DFT results

Li2SrAg2 [P4/mmm] was studied in DFT-PBEsol, where its bulk modulus B equals 32 GPa.
KCuTe [P63/mmc] was studied in r2SCAN+rVV10, where its atomic volume equals 27.9 A^3/atom. Measurements on it find a volume of 28.57 Å³/atom (diffraction).
orthorhombic MgCd₂S₃ [Cmc2₁] was studied in a thermal average over PBEsol's bands (fitted to HSE06's, with spin-orbit coupling), where its hole transport effective mass m*σ from HSE06 bands equals 1.603 mₑ.
Within hybrid DFT (HSE06), Ba3Mo2O9 [C2/c] is found to have a static dielectric constant ε0 of 43.9.
beta′-MoO3 [P21/c] was studied in Meep, on r2SCAN with the gap of HSE06, where its flat-lens zone efficiency η under 633 nm illumination equals 57.2 %.
orthorhombic LaCrOS₂ [Pnma] was studied in DFT (r2SCAN), where its calculated density equals 5.09 g cm⁻³, its energy relative to competing phases equals -26 meV atom⁻¹ and its cohesive energy of the solid equals 5.52 eV atom⁻¹.
Within r2SCAN+rVV10, orthorhombic CaTi₂O₄ [Cmcm] is found to have a calculated band gap of 0.00 eV.
Within an optimally tuned hybrid with spin-orbit coupling, hexagonal Ca₂CuZn₂P₃ [P6₃/mmc] is found to have a calculated band gap of 0.86 eV.
Within r2SCAN+rVV10, the (10-12) surface of 1T-GeTe2 [P-3m1] (remark: perhaps lowered by a distortion) is found to have a surface energy σ of 0.22 J/m^2.
Ba2OTe [P4/nmm] was studied in HSE06+D3, where its calculated band gap equals 2.53 eV. As measured, Ba2OTe (P4/nmm) has an optical gap of 3.0 eV (approximate value).
tetragonal Cu₂MgSiTe₄ [I-4] was studied in hybrid DFT (HSE06), where its formation enthalpy equals -0.40 eV atom⁻¹.
rhombohedral Ti₅Si [R32] was studied in DFT (r2SCAN), where its line resistivity at 8 nm linewidth and 300 K (square cross-section, r2SCAN with any spin-orbit coupling correction) equals 87.9 uOhm cm, its Drude relaxation time at room temperature (r2SCAN, with any spin-orbit correction) equals 9.0 fs, its phonon-limited resistivity at 77 K from the Ziman formula (r2SCAN, including any spin-orbit correction) equals 9.42 uOhm cm, its ωp (r2SCAN + SOC correction, if any) equals 2.64 eV, its temperature coefficient of the phonon-limited resistivity at room temperature equals 0.381 % per K and its ρ_max/ρ_min over directions (r2SCAN, SOC-corrected where applicable) equals 1.45.